Zr5Sb3As (P63/mcm), In substituting for Sb, 1 in 12 / r²SCAN+SOC (remark: doubtful: it includes the strain energy of another functional's geometry) / substitution energy 0.30 eV
Mo2C (Pbcn), (110) surface, 3.7 Å film / DFT-HSE06 / mean density of states in a window of roughly ±0.2 eV centred on EF 0.560 states/eV per atom
In4PAs2Sb (#111), neutral antisite Sb on the P sublattice, supercell size: 32 atoms, reference: pure elements / DFT-r2SCAN / energy of formation 0.23 eV
Zr5Si3 (#162), Ge incorporated on the Si sublattice, 1 in every 18 substituted / DFT-HSE06 / mean density of states in a window of roughly ±0.4 eV centred on EF 0.366 states/eV per atom
V2MoO6 (P42/mnm), (100) surface, 9.3 Å film / DFT-PBEsol / mean density of states in a window of roughly ±0.2 eV centred on EF 0.482 states/eV per atom / spin polarisation near the Fermi level 27.70 % / largest on-site spin moment 0.743 Bohr magnetons
Hf5Zn (#123), neutral Zn-site vacancy, 24-atom simulation cell / DFT-PBEsol / mean density of states in a window of roughly ±0.4 eV centred on EF 1.135 states/eV per atom
Sb6Se2Te7 (#8), 2D sheet, N = 2 layers / DFT (LDA) (remark: doubtful) / EA 4.38 eV
Zr2CoRuSi2 (#12) / DFT-HSE06 / theoretical band gap Eg 0.00 eV
MgV2O6 (#12) / GW (G0W0@r²SCAN) / theoretical widest DOS gap near the Fermi level EF 4.886 eV / theoretical energy gap between occupied and unoccupied states 4.886 eV
SnO2 (#137) / MACE-MPA-0 (machine-learned potential) / atomic volume 11.8 Å³ per atom [experiment: SnO2 (P42/mnm): volume = 11.97 Å³/atom (diffraction)]
La2Ag3InAl4 (#115) / DFT-HSE06 / mean density of states in a window of roughly ±0.4 eV centred on EF 0.370 states/eV per atom
Sr3LaPd4 (P4/mmm), neutral La vacancy, 32-atom cell / vdW-DF2 / mean density of states in a window of roughly ±0.4 eV centred on EF 0.337 states/eV per atom